| Crystal | Space group | Case | Theory | Remark | Result | experimental value |
|---|---|---|---|---|---|---|
| Nb-Pt compound NbPt2 | Immm | +2% axial strain in the [010] direction | DFT-PBEsol | - | lowest optical phonon frequency at Γ (imaginary shown as negative) 102.2 1/cm | - |
| Na4Ag2Br5Cl | Cmmm | - | DFT-PBEsol | - | volume 24.2 Å^3/atom | - |
| MgHg2ZnO4 (magnesium mercury zinc oxide) | Cm | - | DFT-r2SCAN | - | volume 14.3 Å^3/atom | - |
| Ti-Rh-Al compound Ti2RhAl3 | P3m1 | - | DFT-PBEsol | - | basal-plane ρλ 14.24 10⁻¹⁶ Ω m²; Poisson's ratio (Hill) 0.334; speed of sound (longitudinal, polycrystalline) 5.994 km s⁻¹; S-wave velocity of the polycrystalline material 2.991 km s⁻¹; Debye temperature Θ_D from the average sound velocity 399.5 K | - |
| Si3C | P-3m1 | uniaxial strain ∥ [11-20]: +3%, transverse dimensions constant | CHGNet 0.3.0 (machine-learned potential) | doubtful: it relaxed to a cell whose proportions differ from the given one's by over 8% | strain energy 5.654 meV per atom; stress along the uniaxial loading direction (positive for tension) 4.426 GPa | - |
| Pd2Si | P-62m | - | DFT-PBEsol | - | volume 13.9 Å^3/atom | volume 13.94 Å³/atom (diffraction) |
| L11 CuPt | - | at a pressure of 6 GPa | MACE-MPA-0 (machine-learned potential) | - | lowest optical phonon frequency at Γ (imaginary shown as negative) 107.7 1/cm | - |
| Li-Zr-Pd-Ga compound LiZrPdGa | F-43m | - | SOGGA | - | bulk modulus 129 GPa | - |
| BaSr2O3 (barium strontium oxide) | P-3m1 | - | DFT-PBEsol | - | lowest optical phonon frequency at Γ (imaginary shown as negative) 65.40 1/cm; average electronic part of the relative permittivity 4.059; linear CTE α_avg (300 K) 13.45 ppm/K; linear thermal expansivity normal to the c-axis at room temperature 13.44 ppm/K; linear thermal expansivity along c at room temperature 13.46 ppm/K; Grüneisen parameter at room temperature 1.678 | - |
| RbCsMgBr4 (rubidium cesium magnesium bromide) | I4mm | - | PET-OMat-S (machine-learned potential) | - | elastic stiffness constant C44 4.11 GPa; highest zone-center phonon frequency of the computed cell 213.0 1/cm; Poisson's ratio (Hill) 0.298; speed of sound (longitudinal, polycrystalline) 2.550 km s⁻¹; S-wave velocity of the polycrystalline material 1.367 km s⁻¹; Debye temperature Θ_D from the average sound velocity 136.1 K | - |
| NbFe4 | I4/mmm | - | rVV10 | doubtful: it includes the strain energy of another functional's geometry | formation enthalpy 0.00 eV atom⁻¹ | - |
| Nb-Ta-Mo compound Nb3Ta2Mo | Amm2 | - | SCAN+rVV10 | - | volume 17.2 Å^3/atom | - |
| Ba-Cd-In compound BaCdIn3 | I-4m2 | uniaxial strain ∥ [100]: +2%, transverse dimensions constant | DFT-HSE06 | - | computed band gap E_g 0.00 eV | - |
| In3P2Sb | Cm | - | DFT-PBEsol | - | formation enthalpy -0.11 eV atom⁻¹ | - |
| Be2ZnCdS4 (beryllium zinc cadmium sulfide) | Pc | - | HSEsol | - | lowest optical phonon frequency at Γ (imaginary shown as negative) 68.62 1/cm | - |
| Li2YScSe4 (lithium yttrium scandium selenide) | P2/m | - | DFT-r2SCAN | - | Se–neighbour distance averaged over the 6 closest atoms 2.800 angstrom | - |